Relaxed structures from a DFT study of interstitial Pd in Y3Al5O12 (Ia-3d)

They can include metastable forms and reference structures, such as a clean host or a free molecule. Learned potentials proposed many of the starting structures, and made any amorphous part.

A periodic cell (Al40O96PdY24, charge +2), relaxed in r2SCAN:
161
Lattice="0 0 -12.0104 0 12.0104 0 12.0104 0 0" pbc="T T T"
Y 9.01 4.517 -12.006
Y 3.004 7.528 -12.004
O 0.625 7.835 -11.688
O 11.397 10.202 -11.691
O 5.401 1.787 -11.63
O 6.62 4.216 -11.64
O 7.778 0.346 -11.403
O 4.287 5.703 -11.407
O 10.205 6.407 -11.421
O 1.791 11.655 -11.423
O 2.802 3.379 -10.841
Y 0.726 3.656 -10.789
O 8.373 8.622 -10.804
O 3.6 9.382 -10.803
O 9.472 2.541 -10.699
Al 6.014 3.007 -10.51
Y 5.993 9.015 -10.513
Al 12.001 9.019 -10.529
O 11.533 0.271 -10.262
O 0.352 5.672 -10.211
O 6.378 6.63 -10.211
O 5.609 11.41 -10.219
Pd 11.166 2.102 -9.659
O 3.35 1.227 -9.567
O 8.608 4.807 -9.607
O 2.66 7.254 -9.602
O 9.292 10.724 -9.621
O 10.789 8.414 -9.384
O 1.208 9.613 -9.389
O 7.178 2.383 -9.34
O 4.871 3.649 -9.325
Al 4.492 -0.001 -8.993
Al 3.19 3.007 -9.016
Al 8.824 3.075 -8.956
Y 4.519 6.031 -9.007
Al 7.487 6.03 -8.989
Y 10.478 6.088 -9.001
Al 3.011 9.017 -9.004
Al 8.963 8.988 -9.008
Y 1.506 11.945 -9.027
Y 7.459 11.983 -8.994
Al 1.512 6.122 -8.949
Al 10.422 11.801 -8.896
O 1.02 2.355 -8.769
O 10.761 3.731 -8.596
O 4.78 8.404 -8.635
O 7.191 9.604 -8.631
O 2.549 4.747 -8.527
O 8.627 7.233 -8.389
O 3.357 10.792 -8.408
O 9.344 1.127 -8.349
O 5.612 0.617 -7.779
O 6.375 5.412 -7.774
O 0.353 6.638 -7.753
O 11.66 11.364 -7.762
Y 6.004 3.006 -7.46
Al 12.007 3.06 -7.452
Y 0.001 9.006 -7.488
Al 5.984 9.008 -7.496
O 3.553 2.655 -7.234
O 8.382 3.381 -7.198
O 2.388 8.638 -7.22
O 9.605 9.394 -7.226
O 1.774 0.385 -6.641
O 10.221 5.63 -6.613
O 4.19 6.359 -6.631
O 7.768 11.63 -6.598
O 11.404 1.81 -6.381
O 0.635 4.243 -6.359
O 6.596 7.793 -6.368
O 5.377 10.225 -6.369
Al 0.004 0.004 -5.997
Al 2.989 1.498 -6.009
Y 8.986 1.488 -5.975
Y 3.002 4.514 -5.969
Al 9.005 4.514 -5.979
Al 5.999 6.012 -5.999
Al 11.998 6.026 -5.982
Al 2.999 7.512 -6.001
Y 8.997 7.518 -5.988
Y 2.995 10.508 -5.994
Al 8.992 10.509 -5.995
Al 5.993 12.005 -5.996
O 6.616 1.786 -5.627
O 5.391 4.216 -5.624
O 11.39 7.801 -5.622
O 0.612 10.23 -5.627
O 4.206 0.377 -5.404
O 7.787 5.641 -5.387
O 1.783 6.382 -5.386
O 10.216 11.65 -5.409
O 2.394 2.631 -4.793
O 9.617 3.371 -4.784
O 3.606 8.632 -4.784
O 8.397 9.377 -4.784
Al 6.013 3.002 -4.495
Y 12.008 3.002 -4.483
Y 5.998 9.01 -4.5
Al 12.009 9.017 -4.502
O 0.368 0.619 -4.231
O 11.633 5.4 -4.218
O 5.622 6.61 -4.22
O 6.369 11.406 -4.213
O 8.635 1.219 -3.596
O 3.365 4.793 -3.622
O 9.373 7.223 -3.611
O 2.634 10.8 -3.619
O 4.799 2.382 -3.389
O 7.231 3.607 -3.366
O 1.22 8.404 -3.384
O 10.794 9.631 -3.376
Al 1.509 0.012 -3.028
Al 3.014 2.992 -3.027
Al 9.011 3.009 -3
Y 1.498 6.004 -3.035
Al 4.5 6.008 -3.003
Y 7.499 6.008 -3.005
Al 10.502 6.013 -3.007
Al 3.001 9.009 -3.005
Al 9.001 9.01 -3.003
Y 4.511 12.006 -3.015
Al 7.503 12.008 -2.999
Y 10.499 12.008 -3.017
O 10.79 2.393 -2.626
O 1.211 3.606 -2.623
O 7.218 8.401 -2.634
O 4.783 9.609 -2.635
O 2.637 1.217 -2.401
O 9.382 4.795 -2.386
O 3.346 7.196 -2.368
O 8.638 10.799 -2.393
O 6.379 0.615 -1.782
O 5.625 5.4 -1.783
O 11.66 6.635 -1.812
O 0.377 11.447 -1.801
Y 6.032 2.987 -1.515
Al 11.985 3.004 -1.5
Y 0.01 9.041 -1.533
Al 6.006 9.019 -1.506
O 3.673 3.355 -1.288
O 8.422 2.648 -1.191
O 9.608 8.636 -1.228
O 2.397 9.385 -1.227
O 10.236 0.393 -0.614
O 7.796 6.357 -0.613
O 4.227 11.633 -0.616
O 1.787 5.514 -0.472
O 11.383 4.281 -0.391
O 5.413 7.807 -0.374
O 6.61 10.229 -0.372
O 0.662 1.882 -0.294
Y 3.059 1.464 -0.059
Al 3.228 4.543 -0.11
Al 11.952 6.147 -0.054
Al 8.973 1.461 -0.022
Al 6.036 6.034 -0.004
Al 8.98 7.521 -0.02
Al 3.004 10.508 -0.013
Y 9.004 10.494 -0.008
Al 0.009 11.997 -0.05
Al 6.009 12 -0.001

A periodic cell (Al40O96PdY24, charge +4), relaxed in r2SCAN:
161
Lattice="0 0 -12.0104 0 12.0104 0 12.0104 0 0" pbc="T T T"
Al 9.002 1.503 -11.98
Al 3.015 4.498 -12.004
O 5.391 1.78 -11.633
O 6.642 4.212 -11.624
O 0.587 7.796 -11.623
O 11.403 10.257 -11.625
O 7.777 0.366 -11.399
O 4.228 5.619 -11.391
O 10.228 6.392 -11.414
O 1.772 11.624 -11.435
O 8.348 8.559 -10.864
O 2.404 3.352 -10.77
O 3.591 9.37 -10.808
O 9.562 2.641 -10.735
Y 0.097 3.083 -10.641
Al 6.016 2.994 -10.523
Y 5.957 8.992 -10.542
Al 11.999 9.027 -10.521
O 11.764 0.804 -10.252
O 0.332 5.375 -10.2
O 6.374 6.61 -10.219
O 5.605 11.401 -10.24
O 9.264 10.657 -9.693
O 3.347 1.198 -9.593
O 8.694 4.886 -9.586
O 2.641 7.195 -9.616
O 7.247 2.388 -9.371
O 4.82 3.588 -9.372
O 1.224 9.592 -9.375
O 10.786 8.449 -9.333
Al 8.862 8.908 -9.158
Y 1.596 11.855 -9.163
Y 7.427 0.006 -9.127
Al 8.879 3.177 -9.083
Y 10.52 6.17 -9.078
Al 3.098 2.989 -9.021
Al 1.524 5.978 -9.035
Y 4.517 5.987 -9.015
Al 7.493 6.048 -8.99
Al 3.049 8.966 -9.025
Al 4.507 12.005 -8.997
O 7.19 9.584 -8.66
O 10.795 3.347 -8.634
O 4.79 8.366 -8.647
O 1.102 2.36 -8.546
Pd 11.284 1.368 -8.423
O 2.583 4.716 -8.413
O 8.634 7.269 -8.368
O 3.401 10.762 -8.415
Al 10.054 11.081 -8.246
O 9.446 0.764 -8.127
O 5.657 0.607 -7.812
O 6.399 5.374 -7.794
O 0.396 6.581 -7.801
O 11.709 11.505 -7.836
Y 5.989 2.99 -7.483
Y 0.197 8.818 -7.49
Al 5.991 8.987 -7.508
Al 0.122 3.32 -7.415
O 8.465 3.311 -7.263
O 3.594 2.627 -7.227
O 2.437 8.616 -7.232
O 9.686 9.666 -7.246
O 10.278 5.575 -6.685
O 1.769 0.355 -6.586
O 4.238 6.36 -6.625
O 7.769 11.617 -6.566
O 11.392 1.904 -6.475
O 6.631 7.782 -6.381
O 5.391 10.209 -6.382
O 0.707 4.333 -6.231
Al 2.994 1.497 -6.001
Al 9.044 4.482 -6.035
Al 6.024 5.997 -6.011
Al 3.053 7.504 -5.993
Y 8.99 7.475 -5.982
Y 3.048 10.505 -6.002
Al 5.99 11.99 -6.003
Y 8.887 1.513 -5.873
Y 3.064 4.518 -5.942
Al 0.015 6.045 -5.939
Al 0.094 11.955 -5.876
Al 8.96 10.553 -5.841
O 11.363 7.789 -5.656
O 0.584 10.182 -5.685
O 6.602 1.785 -5.628
O 5.418 4.209 -5.638
O 4.224 0.369 -5.421
O 7.837 5.625 -5.439
O 1.803 6.433 -5.38
O 10.252 11.698 -5.433
O 2.386 2.626 -4.789
O 9.629 3.369 -4.792
O 3.631 8.649 -4.792
O 8.403 9.322 -4.782
Al 6 3.002 -4.486
Y 5.986 8.988 -4.491
Al 11.987 8.998 -4.502
Y 0.016 3.03 -4.441
O 0.366 0.63 -4.208
O 11.63 5.421 -4.204
O 5.647 6.589 -4.227
O 6.383 11.394 -4.219
O 8.624 1.212 -3.592
O 3.374 4.787 -3.612
O 9.375 7.213 -3.616
O 2.618 10.799 -3.634
O 4.785 2.396 -3.368
O 7.231 3.601 -3.373
O 1.202 8.406 -3.387
O 10.78 9.635 -3.394
Al 1.512 0.004 -2.996
Y 10.496 0.014 -2.961
Al 3.011 3.001 -3.002
Al 9.004 3.012 -2.985
Y 1.512 6.025 -2.998
Al 4.51 6 -2.999
Y 7.502 5.991 -3.001
Al 10.505 6.013 -2.986
Al 2.998 9.008 -3.012
Al 9.005 8.99 -2.99
Y 4.502 12.003 -3.015
Al 7.488 12.004 -2.981
O 10.792 2.394 -2.644
O 1.21 3.623 -2.646
O 7.221 8.396 -2.628
O 4.78 9.615 -2.632
O 2.635 1.218 -2.395
O 9.386 4.785 -2.389
O 3.37 7.217 -2.404
O 8.639 10.795 -2.404
O 6.36 0.611 -1.783
O 5.632 5.382 -1.784
O 11.645 6.626 -1.785
O 0.361 11.411 -1.8
Y 6.007 3.004 -1.501
Al 12.002 3.013 -1.53
Y 0.005 9.011 -1.512
Al 5.998 9.002 -1.507
O 8.419 2.626 -1.203
O 3.599 3.365 -1.21
O 9.63 8.642 -1.232
O 2.379 9.364 -1.233
O 10.221 0.383 -0.591
O 1.778 5.621 -0.573
O 7.793 6.343 -0.641
O 4.205 11.636 -0.619
O 0.619 1.798 -0.417
O 11.396 4.228 -0.398
O 5.393 7.778 -0.378
O 6.603 10.224 -0.376
Al 11.998 0.004 -0.056
Al 9.001 7.481 -0.071
Y 3.019 1.492 -0.041
Y 9.006 4.509 -0.047
Al 6.007 5.994 -0.006
Al 12.006 6.032 -0.027
Y 3.01 7.492 -0.025
Al 3.002 10.489 -0.037
Y 8.988 10.5 -0.033
Al 5.985 12.001 -0.029

A periodic cell (Al40O96PdY24), relaxed in r2SCAN with forces of up to 0.15 eV/Å left:
161
Lattice="0 0 -12.0104 0 12.0104 0 12.0104 0 0" pbc="T T T"
Al 6.005 6.014 -12.009
Y 3.006 7.509 -12.008
O 0.622 7.811 -11.663
O 11.383 10.156 -11.732
O 5.421 1.79 -11.637
O 6.591 4.231 -11.637
O 1.843 11.625 -11.458
O 7.755 0.32 -11.436
O 4.236 5.662 -11.407
O 10.219 6.395 -11.417
O 9.009 2.769 -10.851
O 2.555 3.401 -10.795
O 8.388 8.626 -10.789
O 3.622 9.374 -10.804
Pd 10.595 1.64 -10.479
Al 6.024 3.003 -10.494
Y 0.373 3.376 -10.513
Al -0.001 9.023 -10.522
Y 6 9.007 -10.508
O 11.756 0.053 -10.172
O 0.396 5.558 -10.224
O 6.367 6.63 -10.213
O 5.623 11.393 -10.228
O 3.39 1.213 -9.6
O 2.656 7.241 -9.609
O 9.327 10.753 -9.588
O 8.617 4.857 -9.55
O 4.807 3.626 -9.355
O 10.796 8.422 -9.377
O 1.225 9.598 -9.382
O 7.147 2.376 -9.272
Al 3.064 2.992 -8.978
Al 8.906 3.089 -8.969
Y 4.503 6.011 -9.009
Y 10.489 6.04 -8.997
Al 1.519 6.08 -8.963
Al 7.486 6.056 -8.976
Al 3.01 9.01 -9.008
Al 8.986 9.007 -8.998
Y 1.537 11.994 -8.955
Al 4.511 11.995 -9.004
Y 7.489 12.006 -8.991
Al 10.481 11.862 -8.872
O 10.803 3.687 -8.676
O 1.241 2.402 -8.646
O 4.783 8.4 -8.635
O 7.197 9.608 -8.627
O 2.609 4.796 -8.417
O 8.631 7.255 -8.374
O 3.381 10.781 -8.396
O 9.334 1.126 -8.259
O 5.617 0.582 -7.771
O 6.358 5.419 -7.779
O 0.361 6.629 -7.769
O 11.666 11.354 -7.7
Y 5.976 2.996 -7.472
Al 11.986 2.999 -7.535
Y 0.012 9.004 -7.495
Al 5.986 9.008 -7.499
O 3.61 2.634 -7.204
O 8.393 3.389 -7.201
O 2.393 8.637 -7.214
O 9.614 9.391 -7.21
O 1.795 0.365 -6.595
O 10.213 5.647 -6.601
O 4.198 6.369 -6.613
O 7.763 11.616 -6.576
O 11.411 1.784 -6.385
O 0.59 4.213 -6.388
O 6.594 7.794 -6.37
O 5.375 10.214 -6.362
Al 3.002 1.498 -5.989
Y 8.989 1.494 -5.992
Y 2.982 4.507 -5.996
Al 9.004 4.515 -5.992
Al 5.99 6.01 -6.002
Al 11.999 6 -6.001
Al 2.993 7.504 -6
Y 8.998 7.513 -5.998
Y 3.004 10.5 -5.984
Al 8.995 10.507 -5.986
Al 0.004 12.002 -5.974
Al 5.992 11.999 -5.996
O 6.595 1.784 -5.627
O 5.377 4.227 -5.625
O 11.398 7.791 -5.629
O 0.625 10.213 -5.604
O 4.212 0.368 -5.386
O 7.783 5.643 -5.399
O 1.778 6.37 -5.397
O 10.216 11.636 -5.388
O 2.391 2.635 -4.787
O 9.619 3.376 -4.791
O 3.602 8.626 -4.784
O 8.389 9.365 -4.787
Al 5.991 3.007 -4.506
Y 12.008 3.001 -4.504
Al 0.002 8.996 -4.498
Y 5.996 9.002 -4.502
O 0.372 0.612 -4.216
O 11.641 5.395 -4.219
O 5.62 6.608 -4.222
O 6.358 11.393 -4.216
O 8.632 1.207 -3.622
O 3.363 4.784 -3.609
O 9.373 7.218 -3.619
O 2.638 10.788 -3.607
O 4.785 2.393 -3.376
O 7.209 3.629 -3.402
O 1.221 8.384 -3.379
O 10.789 9.602 -3.377
Al 2.996 2.994 -3.004
Al 8.998 3.006 -3.036
Y 1.501 5.988 -3.009
Al 4.498 5.999 -3.006
Y 7.495 6.009 -3.024
Al 10.504 6.008 -3.018
Al 3.004 8.997 -3.003
Al 8.994 8.999 -3.008
Al 1.51 12.009 -3.013
Y 4.507 12.003 -3.006
Al 7.501 12.001 -3.019
Y 10.501 11.994 -3.013
O 10.791 2.403 -2.624
O 1.208 3.594 -2.618
O 7.209 8.382 -2.643
O 4.788 9.6 -2.634
O 2.641 1.208 -2.403
O 9.37 4.799 -2.415
O 3.363 7.204 -2.393
O 8.614 10.772 -2.424
O 6.383 0.608 -1.797
O 5.632 5.398 -1.793
O 11.639 6.616 -1.803
O 0.385 11.399 -1.804
Y 6.003 3.014 -1.511
Al 12.003 2.98 -1.473
Al 6.002 8.992 -1.507
Y 12.005 8.989 -1.53
O 8.358 2.652 -1.313
O 3.626 3.365 -1.237
O 9.589 8.624 -1.233
O 2.413 9.366 -1.226
O 10.158 0.326 -0.734
O 1.792 5.613 -0.59
O 7.776 6.388 -0.612
O 4.247 11.637 -0.628
O 11.406 4.248 -0.365
O 5.395 7.789 -0.371
O 6.602 10.203 -0.378
O 0.676 1.8 -0.325
Al 8.873 1.474 -0.133
Y 8.992 4.544 -0.064
Y 3.034 1.481 -0.009
Al 3.077 4.525 -0.045
Al 11.998 6.069 -0.03
Al 8.99 7.516 -0.003
Al 3.043 10.495 -0.027
Y 9.006 10.495 -0.011
Al 0.061 11.929 -0.035
Al 6.004 11.992 -0.008

A periodic cell (Al40O96PdY24, charge +1, atomic moments summing to 1 μB), relaxed in r2SCAN:
161
Lattice="0 0 -12.0104 0 12.0104 0 12.0104 0 0" pbc="T T T"
Al 12.002 0.025 -11.985
Y 3.002 1.514 -12.007
Al 9.006 1.478 -12.006
Al 5.757 5.953 -11.976
Y 2.953 7.55 -11.983
Al 3 10.547 -11.998
Y 8.998 10.486 -11.984
Y 8.998 4.434 -11.914
Al 0.092 5.905 -11.906
O 0.562 7.794 -11.688
O 5.408 1.824 -11.648
O 6.583 4.285 -11.644
Pd 7.888 7.46 -11.636
O 11.415 10.252 -11.623
O 7.786 0.358 -11.405
O 4.098 5.633 -11.37
O 10.357 6.295 -11.396
O 1.782 11.663 -11.393
O 9.612 2.587 -10.765
O 2.368 3.37 -10.793
O 3.565 9.41 -10.776
Al 5.992 3.033 -10.506
Y 12.007 2.966 -10.494
Al 11.975 9.006 -10.509
O 8.172 9.05 -10.543
Y 5.906 9.186 -10.428
O 11.65 0.632 -10.198
O 0.429 5.367 -10.183
O 6.337 6.574 -10.225
O 5.617 11.462 -10.215
O 3.372 1.236 -9.607
O 8.64 4.804 -9.612
O 2.616 7.242 -9.604
O 9.406 10.861 -9.519
O 7.213 2.424 -9.389
O 4.779 3.633 -9.377
O 10.752 8.419 -9.376
O 1.191 9.605 -9.377
Y 1.508 0.008 -8.995
Al 4.498 0.036 -8.978
Y 7.513 0.014 -8.989
Al 10.528 0.054 -8.961
Al 2.999 3.013 -9.001
Al 9.007 3.004 -8.987
Al 1.517 6.014 -8.971
Y 4.481 6.032 -8.953
Al 7.5 6.008 -8.988
Y 10.503 6.052 -9.021
Al 2.97 9.026 -8.983
Al 8.968 9.105 -8.91
O 1.221 2.403 -8.635
O 10.79 3.624 -8.639
O 4.762 8.415 -8.599
O 7.154 9.733 -8.469
O 9.376 1.25 -8.361
O 2.649 4.805 -8.378
O 8.602 7.256 -8.402
O 3.373 10.81 -8.396
O 5.635 0.619 -7.768
O 6.36 5.416 -7.788
O 0.362 6.636 -7.803
O 11.662 11.419 -7.774
Al 0.002 3.013 -7.516
Y 5.997 3.006 -7.502
Y 12.002 9.036 -7.503
Al 5.951 9.029 -7.436
O 3.609 2.643 -7.217
O 8.373 3.386 -7.24
O 2.388 8.654 -7.207
O 9.621 9.395 -7.179
O 1.8 0.377 -6.604
O 10.223 5.655 -6.62
O 4.216 6.39 -6.612
O 7.785 11.664 -6.567
O 11.43 1.786 -6.389
O 0.624 4.227 -6.405
O 6.591 7.799 -6.342
O 5.349 10.236 -6.302
Al 0.012 0.004 -6
Al 5.999 0.012 -5.978
Al 3.006 1.513 -5.999
Y 9.012 1.504 -6.019
Y 3.006 4.512 -6.001
Al 9.019 4.497 -6.042
Al 0.028 6.014 -6.046
Al 5.992 6.015 -6.007
Al 3.006 7.523 -6
Y 8.991 7.522 -6.019
Y 2.999 10.526 -5.982
Al 8.999 10.533 -5.98
O 6.603 1.798 -5.632
O 5.391 4.229 -5.629
O 11.412 7.787 -5.637
O 0.617 10.222 -5.628
O 4.212 0.391 -5.367
O 7.796 5.626 -5.438
O 1.802 6.385 -5.411
O 10.23 11.655 -5.394
O 9.64 3.338 -4.861
O 2.401 2.651 -4.786
O 3.598 8.636 -4.77
O 8.392 9.388 -4.782
Y 0.018 2.982 -4.527
Al 5.987 2.999 -4.508
Al 0.01 8.999 -4.511
Y 6.006 9.013 -4.463
O 11.735 5.384 -4.288
O 0.384 0.608 -4.226
O 5.623 6.605 -4.216
O 6.365 11.409 -4.191
O 8.636 1.212 -3.607
O 3.364 4.817 -3.588
O 9.382 7.218 -3.643
O 2.63 10.795 -3.585
O 4.781 2.418 -3.359
O 7.215 3.585 -3.382
O 1.207 8.379 -3.35
O 10.816 9.642 -3.395
Al 10.493 5.913 -3.234
Y 7.514 5.914 -3.124
Al 1.512 0.025 -3.009
Y 4.505 0.006 -2.987
Al 7.502 0.007 -2.99
Y 10.509 0.011 -3.012
Al 2.999 3.014 -2.998
Al 9.028 2.963 -3.04
Y 1.514 6.002 -3.016
Al 4.503 6.032 -2.985
Al 3.017 9.007 -2.997
Al 9.003 9.052 -3.036
O 10.818 2.34 -2.654
O 1.206 3.619 -2.633
O 9.471 4.672 -2.636
O 7.237 8.404 -2.601
O 4.786 9.593 -2.612
O 2.635 1.234 -2.395
O 3.355 7.224 -2.371
O 8.636 10.804 -2.394
O 6.375 0.639 -1.785
O 5.651 5.451 -1.758
O 11.387 6.591 -1.807
O 0.383 11.436 -1.783
Y 6.016 2.999 -1.511
Al 12.006 2.976 -1.512
Al 6 8.988 -1.468
Y 0.094 9.187 -1.523
O 9.736 8.727 -1.268
O 8.416 2.644 -1.199
O 3.599 3.397 -1.213
O 2.405 9.408 -1.205
O 8.345 6.173 -1.099
Al 9.899 7.055 -0.899
O 10.228 0.365 -0.594
O 1.747 5.647 -0.642
O 4.21 11.672 -0.599
O 0.612 1.78 -0.369
O 11.429 4.184 -0.358
O 6.547 10.254 -0.381
O 5.322 7.784 -0.331
Al 6.006 0.029 -0.006
Al 2.933 4.489 -0.009

A periodic cell (Al40O96PdY24, charge +3, atomic moments summing to 1 μB), relaxed in r2SCAN:
161
Lattice="0 0 -12.0104 0 12.0104 0 12.0104 0 0" pbc="T T T"
Al 9.014 1.5 -11.972
O 5.395 1.778 -11.63
O 6.63 4.208 -11.634
O 0.595 7.793 -11.638
O 11.408 10.244 -11.625
O 7.786 0.366 -11.392
O 4.223 5.613 -11.402
O 10.228 6.383 -11.416
O 1.785 11.611 -11.445
O 8.346 8.55 -10.856
O 2.402 3.355 -10.781
O 3.61 9.365 -10.815
O 9.586 2.639 -10.727
Y 0.078 3.083 -10.625
Al 6.02 2.991 -10.517
Y 5.961 8.993 -10.539
Al 11.998 9.006 -10.519
O 11.793 0.763 -10.282
O 0.36 5.402 -10.234
O 6.354 6.616 -10.227
O 5.61 11.405 -10.239
O 9.275 10.642 -9.699
O 3.328 1.191 -9.592
O 8.639 4.897 -9.635
O 2.65 7.194 -9.624
O 7.264 2.398 -9.37
O 4.809 3.575 -9.374
O 1.246 9.56 -9.398
O 10.791 8.434 -9.33
Y 1.568 11.829 -9.152
Y 7.447 0.005 -9.106
Al 8.913 3.214 -9.078
Y 10.519 6.099 -9.063
Al 8.875 8.9 -9.143
Al 3.056 2.984 -9.016
Al 1.522 5.986 -9.038
Y 4.506 5.978 -9.018
Al 7.476 6.057 -9.001
Al 3.051 8.962 -9.031
Al 4.501 12.007 -9.004
O 10.777 3.631 -8.655
O 7.187 9.581 -8.661
O 1.101 2.433 -8.572
O 4.791 8.363 -8.645
Pd 11.302 1.355 -8.46
O 2.597 4.736 -8.415
O 8.633 7.252 -8.37
O 3.404 10.754 -8.419
Al 10.095 11.068 -8.258
O 9.442 0.723 -8.13
O 5.651 0.608 -7.814
O 6.389 5.379 -7.798
O 0.392 6.574 -7.8
O 11.752 11.3 -7.778
Y 5.988 2.989 -7.491
Al 0.05 3.348 -7.456
Y 0.192 8.846 -7.486
Al 5.988 8.989 -7.508
O 8.47 3.321 -7.264
O 9.632 9.647 -7.264
O 3.592 2.626 -7.23
O 2.438 8.612 -7.233
O 1.765 0.351 -6.602
O 10.259 5.608 -6.641
O 4.234 6.359 -6.62
O 11.361 1.918 -6.504
O 7.746 11.617 -6.542
O 6.626 7.783 -6.38
O 5.386 10.207 -6.378
O 0.688 4.324 -6.248
Al 2.985 1.494 -6.014
Y 3.045 4.512 -5.961
Al 9.037 4.485 -6.026
Al 6.017 5.996 -6.012
Al 3.047 7.501 -5.993
Y 8.991 7.479 -5.992
Y 3.045 10.501 -6.001
Al 5.984 11.994 -5.999
Y 8.909 1.501 -5.905
Al 0.009 6.044 -5.943
Al 8.944 10.544 -5.855
Al 0.089 11.909 -5.908
O 11.367 7.795 -5.652
O 6.603 1.788 -5.632
O 5.413 4.208 -5.641
O 0.632 10.159 -5.632
O 4.216 0.37 -5.423
O 7.823 5.624 -5.433
O 1.799 6.427 -5.381
O 10.251 11.671 -5.436
O 2.382 2.62 -4.797
O 9.619 3.363 -4.793
O 3.629 8.643 -4.79
O 8.401 9.322 -4.775
Y 0.013 3.008 -4.47
Al 5.999 3.001 -4.492
Y 5.987 8.988 -4.49
Al 11.996 8.981 -4.485
O 0.365 0.613 -4.229
O 11.63 5.416 -4.204
O 5.644 6.59 -4.227
O 6.37 11.393 -4.209
O 8.627 1.204 -3.6
O 3.373 4.781 -3.619
O 9.373 7.208 -3.614
O 2.628 10.793 -3.625
O 4.785 2.392 -3.372
O 7.228 3.593 -3.37
O 1.207 8.39 -3.368
O 10.784 9.622 -3.384
Y 10.499 0.005 -2.969
Al 3.006 2.995 -3.011
Al 9.006 3.002 -2.991
Y 1.507 6.013 -2.998
Al 4.506 5.995 -3.005
Y 7.501 5.987 -3.005
Al 10.503 6.005 -2.988
Al 3.002 9.001 -3.008
Al 9.006 8.986 -2.986
Al 1.509 12.008 -3.007
Y 4.5 12.002 -3.008
Al 7.491 12 -2.984
O 10.794 2.387 -2.652
O 1.208 3.615 -2.662
O 7.221 8.392 -2.627
O 4.784 9.61 -2.629
O 2.631 1.214 -2.405
O 9.381 4.778 -2.393
O 3.373 7.211 -2.405
O 8.641 10.79 -2.404
O 6.368 0.61 -1.781
O 5.63 5.378 -1.79
O 11.639 6.621 -1.786
O 0.362 11.41 -1.803
Y 6.002 2.998 -1.5
Al 12.006 3.01 -1.537
Y 0.008 9.011 -1.504
Al 6.002 9 -1.504
O 8.426 2.618 -1.2
O 3.598 3.357 -1.218
O 9.625 8.637 -1.225
O 2.389 9.36 -1.233
O 10.225 0.378 -0.593
O 1.783 5.618 -0.598
O 7.79 6.34 -0.641
O 4.214 11.639 -0.622
O 0.628 1.802 -0.427
O 11.395 4.225 -0.405
O 5.394 7.776 -0.381
O 6.608 10.223 -0.375
Al 9.001 7.474 -0.062
Al 12.005 0.008 -0.041
Y 3.006 1.488 -0.031
Al 3.01 4.491 -0.004
Y 9.004 4.506 -0.047
Al -0.001 6.028 -0.027
Al 6.001 5.991 -0.011
Y 3.01 7.487 -0.026
Al 3.015 10.486 -0.039
Y 8.999 10.497 -0.018
Al 5.992 12.003 -0.021
